DFT results

[PBE+D3] cubic BaZrO₃: volume = 14.8 Å³/atom [experimental value: volume = 14.73 Å³/atom (diffraction)]
[RPBE] wolframite-type ZnWO₄ (remark: it relaxed far from the starting structure): elastic constant C33 = 173 GPa, elastic constant C44 = 4.9 GPa, elastic constant C66 = 2.5 GPa
[PBEsol] tetragonal BaMoO₄: static dielectric constant = 10.1 [experimental value: static permittivity = 9.3 (ceramic, microwave frequency)]
[HSE06] L12 Fe₃Pt: magnetic moment = 2.46 μB/atom [experimental value: saturation moment per atom = 2.24 μB (Cu3Au type, 0 K, ordered state)]
[HSE06+D3] Rb₄Ge(P₂Se₆)₂ (Pca2₁): calculated least direct gap = 2.22 eV
[MS2] α-Al2O3 (R-3c): isotropic shear modulus = 163 GPa, isotropic Young's modulus = 404 GPa, isotropic Poisson's ratio = 0.237, elastic constant C11 = 497 GPa, elastic constant C12 = 165 GPa, elastic constant C13 = 121 GPa [experimental value: shear modulus = 150 GPa (α, long fibre, about 10 um diameter), Young's modulus = 390 GPa (99.5% Al2O3 ceramic), Poisson's ratio = 0.26 (FP alumina fibre), C11 = 498 GPa (corundum, single crystal, 298 K), C12 = 163 GPa (sapphire, single crystal), C13 = 114 GPa (sapphire, single crystal)]
[optB88-vdW] sperrylite (PtAs₂): volume = 18.6 Å³/atom [experimental value: volume = 17.70 Å³/atom (diffraction)]
[AM05] PbCu₂O₂ (C2/c): calculated least direct gap = 0.76 eV [experimental value: band gap = 1.7 eV (powder, optical measurement)]
[B3LYP] Ce3Ga3Ge2O10S3 (P-62c): calculated least direct gap = 3.29 eV
[LDA] L12 ErPt₃: lattice constant a = 4.006 Å [experimental value: a = 4.05 Å (ordered Cu3Au type)]
[r²SCAN] AlB2-type CrB₂: bulk modulus = 228 GPa [experimental value: bulk modulus = 228 GPa]
[AM05] Pd2TiIn (Fm-3m): formation energy = -0.60 eV/atom
[revPBE] MgBr2 (P-3m1) (remark: it relaxed far from the starting structure): volume = 38.6 Å³/atom
[vdW-DF2] orthorhombic CsPbBr₃ (remark: it relaxed far from the starting structure): bulk modulus = 17 GPa [experimental value: bulk modulus = 17.5 GPa (orthorhombic perovskite, 300 K, high-pressure synchrotron powder XRD)]
[RPBE] LaNi₁₂B₆ (Cmc2₁): formation energy = -0.39 eV/atom
[r2SCAN0] orthorhombic perovskite ScAlO₃: volume = 9.1 Å³/atom [experimental value: volume = 9.30 Å³/atom (283 K, diffraction)]
[rev-vdW-DF2] Tl3AsS4 (Pnma): formation energy = -0.32 eV/atom
[HSEsol] Ba₂TbNbO₆ (I4/m) (remark: of the electrons alone, at long wavelengths): refractive index = 2.07, birefringence = 0.0150
[rev-vdW-DF2] GdPt (Pnma): volume = 22.4 Å³/atom [experimental value: volume = 22.25 Å³/atom (diffraction)]
[PBEsol] ZnAs2 (P21/c): formation energy = -0.11 eV/atom [experimental value: formation enthalpy = -73.61 kJ/mol (emf of a molten-salt cell)]
[rVV10] AlTi₄N₃ MAX phase: formation energy = -1.50 eV/atom
[B3LYP] La₄Cu₆MnS₁₀ (P1̄), r²SCAN-relaxed geometry: calculated least direct gap = 2.90 eV
[B3LYP] Ag₂PdO₂ (Immm): calculated band gap = 1.24 eV
[PBE0] forsterite (Mg₂SiO₄), r²SCAN-relaxed geometry: calculated band gap = 7.44 eV [experimental value: band gap = 8.8 eV (forsterite, olivine, approximate)]